| compound | space group | functional | remark | result | experiment |
|---|---|---|---|---|---|
| TaSi7C8 | P3m1 | PET-OMat-S (machine-learned potential) | - | Voigt–Reuss–Hill shear modulus 116.3 GPa; aggregate Young's modulus Y (VRH) 293.2 GPa; elastic stiffness c11 430.3 GPa; elastic stiffness c12 95.71 GPa; elastic stiffness c13 76.48 GPa; elastic stiffness c33 476.1 GPa | - |
| Se | P3121 | PET-OMat-S+D3(BJ) (machine-learned potential) | - | Voigt–Reuss–Hill shear modulus 14.79 GPa; aggregate Young's modulus Y (VRH) 37.08 GPa; E − E(P3221) -0.25 meV per atom | shear modulus 9 GPa, Young's modulus 24 GPa |
| intermetallic MnFe₂Co₃ | Pmmm | MEAM (force field) | - | Voigt–Reuss–Hill shear modulus 52.43 GPa; aggregate Young's modulus Y (VRH) 144.3 GPa; Poisson's ratio (Hill) 0.376; polycrystalline P-wave velocity 5.652 km/s; v_t (polycrystal) 2.517 km/s; θ_D from elastic constants 374.8 K | - |
| ordered Ga₀.₅Al₀.₅Sb | P4̄m2 | DFT (PBEsol) | - | Voigt–Reuss–Hill shear modulus 30.17 GPa; aggregate Young's modulus Y (VRH) 76.26 GPa; elastic stiffness c11 99.52 GPa; elastic stiffness c12 22.15 GPa; elastic stiffness c13 39.69 GPa | - |
| CuAu-I-type GaAs₀.₅Sb₀.₅ | - | SevenNet-l3i5 (machine-learned potential) | - | Voigt–Reuss–Hill shear modulus 23.36 GPa; aggregate Young's modulus Y (VRH) 60.38 GPa; elastic stiffness c11 82.66 GPa; elastic stiffness c12 26.62 GPa; elastic stiffness c13 36.39 GPa; elastic stiffness c33 71.85 GPa | - |
| CaHfCd4Sb4 | P2/m | MACE-MPA-0 (machine-learned potential) | doubtful: it relaxed to a cell whose proportions differ from the given one's by over 8% | Voigt–Reuss–Hill shear modulus 7.88 GPa; aggregate Young's modulus Y (VRH) 22.35 GPa | - |
| w-BN | P6₃mc | rev-vdW-DF2 | - | Voigt–Reuss–Hill shear modulus 385.8 GPa; aggregate Young's modulus Y (VRH) 863.7 GPa; E − E(P63/mmc) 11.60 meV per atom | BN (cubic, F-43m): shear modulus 409 GPa; BN (α, P63/mmc): Young's modulus 84.83 GPa (ceramic, 298 K, hot-pressed, parallel to pressing direction) |
| bismuth telluride Bi₂Te₃ | R3̄m | revPBE+D3(BJ) | - | Voigt–Reuss–Hill shear modulus 26.86 GPa; aggregate Young's modulus Y (VRH) 66.25 GPa; elastic stiffness c11 83.83 GPa; elastic stiffness c12 18.94 GPa; elastic stiffness c13 29.20 GPa; elastic stiffness c33 54.12 GPa | shear modulus 18 GPa (polycrystal, 300 K, resonant ultrasound), Young's modulus 32.4 GPa (single crystal, bulk, nanoindentation), C11 68.5 GPa (280 K, ultrasound), C12 21.77 GPa (single crystal, 300 K), C13 27.04 GPa (single crystal, 300 K), C33 47.68 GPa (single crystal, 300 K) |
| face-centered cubic Mg | - | EAM (force field) | - | Voigt–Reuss–Hill shear modulus 14.75 GPa; aggregate Young's modulus Y (VRH) 38.73 GPa; elastic stiffness c11 44.49 GPa; elastic stiffness c12 29.47 GPa; elastic stiffness c44 23.12 GPa; Poisson's ratio (Hill) 0.313 | Mg (P63/mmc): Poisson's ratio 0.29 (>99% pure); Mg (hexagonal, P63/mmc): shear modulus 17.7 GPa, Young's modulus 45 GPa |
| Hf3S4Se2 | P-3m1 | SevenNet-0+D3(BJ) (machine-learned potential) | - | Voigt–Reuss–Hill shear modulus 24.83 GPa; aggregate Young's modulus Y (VRH) 62.36 GPa; elastic stiffness c11 121.8 GPa; elastic stiffness c12 36.36 GPa; elastic stiffness c13 16.38 GPa; elastic stiffness c33 47.97 GPa | - |
| palladium nickel silicide PdNiSi₂ | P2₁/m | PET-OMat-S (machine-learned potential) | - | Voigt–Reuss–Hill shear modulus 56.21 GPa; aggregate Young's modulus Y (VRH) 149.9 GPa | - |
| intermetallic NdLa | R3̄m | MACE-MPA-0 (machine-learned potential) | - | Voigt–Reuss–Hill shear modulus 18.08 GPa; aggregate Young's modulus Y (VRH) 44.54 GPa; elastic stiffness c11 56.52 GPa; elastic stiffness c12 15.49 GPa; elastic stiffness c13 10.68 GPa; elastic stiffness c33 62.63 GPa | - |
| Al₄N₃P | Pm | PET-MAD-S 1.6 (machine-learned potential) | - | Voigt–Reuss–Hill shear modulus 89.16 GPa; aggregate Young's modulus Y (VRH) 225.2 GPa | - |
| In₃BP₄ | P4̄3m | PET-OMat-S (machine-learned potential) | - | Voigt–Reuss–Hill shear modulus 39.50 GPa; aggregate Young's modulus Y (VRH) 100.6 GPa; elastic stiffness c11 111.3 GPa; elastic stiffness c12 55.04 GPa; elastic stiffness c44 49.58 GPa; Poisson's ratio (Hill) 0.273 | - |
| ordered Mg₀.₅Zn₀.₅S | R3m | MACE-MPA-0 (machine-learned potential) | - | Voigt–Reuss–Hill shear modulus 23.84 GPa; aggregate Young's modulus Y (VRH) 63.50 GPa; elastic stiffness c11 102.4 GPa; elastic stiffness c12 46.75 GPa; elastic stiffness c13 39.12 GPa; elastic stiffness c33 112.2 GPa | - |
| Fe2Co3PdNi2 | Pmm2 | EAM (force field) | - | Voigt–Reuss–Hill shear modulus 51.30 GPa; aggregate Young's modulus Y (VRH) 138.8 GPa; Poisson's ratio (Hill) 0.352; polycrystalline P-wave velocity 4.989 km/s; v_t (polycrystal) 2.381 km/s; θ_D from elastic constants 350.7 K | - |